Computed values

## InCu$_{3}$ (I4/mmm)
DFT (PBEsol) results
mean atomic volume: 13.6 Å^3/atom

## PtNiO$_{4}$ (P$\bar{3}$m1), superlattice, 3/3 stacking
r²SCAN+rVV10 results
mean atomic volume: 10.6 Å^3/atom

## MgY3Al2 (P4/mmm)
PET-OMat-S (machine-learned potential) results
mean atomic volume: 24.7 Å^3/atom

## GaAl$_{4}$Mn$_{2}$Ge (P$\bar{3}$m1), superlattice, 2/2 stacking
r2SCAN meta-GGA results
remark: doubtful
mean atomic volume: 14.7 Å^3/atom

## MgSr$_{2}$H$_{6}$ (P$\bar{3}$m1)
PET-OMat-S (machine-learned potential) results
mean atomic volume: 12.2 Å^3/atom

## AlZn$_{2}$La$_{4}$ (R$\bar{3}$m)
DFT (PBEsol) results
mean atomic volume: 27.4 Å^3/atom

## GaY$_{3}$C (Pm$\bar{3}$m)
r2SCAN meta-GGA results
mean atomic volume: 22.9 Å^3/atom

## GaAlFe$_{2}$Co$_{4}$ (Pmmn), superlattice, 2/2 stacking
r2SCAN meta-GGA results
mean atomic volume: 11.4 Å^3/atom

## Ga$_{2}$AlAuLa (Imm2)
HSE06 hybrid DFT results
mean atomic volume: 20.6 Å^3/atom

## GaAlNi$_{2}$Pd$_{2}$Pt$_{2}$ (Pmmm), superlattice, 1/1 stacking
DFT (PBEsol) results
mean atomic volume: 13.3 Å^3/atom

## LuScMn2Ru2Si2Ge2 (P2), 2 + 2 superlattice
DFT (PBEsol) results
mean atomic volume: 15.7 Å^3/atom

## CuIrTi$_{2}$Zr$_{2}$ (P4/mmm), superlattice, 1/1 stacking
r2SCAN meta-GGA results
mean atomic volume: 17.3 Å^3/atom

## Pd$_{6}$NbTa (Pmm2), superlattice, 1/1 stacking
SOGGA results
mean atomic volume: 14.8 Å^3/atom

## NiY (P6$_{3}$/mmc)
r²SCAN+rVV10 results
mean atomic volume: 20.4 Å^3/atom
experiment: NiY (Pnma): volume = 20.34 Å³/atom (diffraction)

## LuY (P$\bar{6}$m2), superlattice, 3/3 stacking
MACE-MPA-0 (machine-learned potential) results
mean atomic volume: 30.7 Å^3/atom

## LuGe (Cmcm)
SevenNet-0 (machine-learned potential) results
mean atomic volume: 21.5 Å^3/atom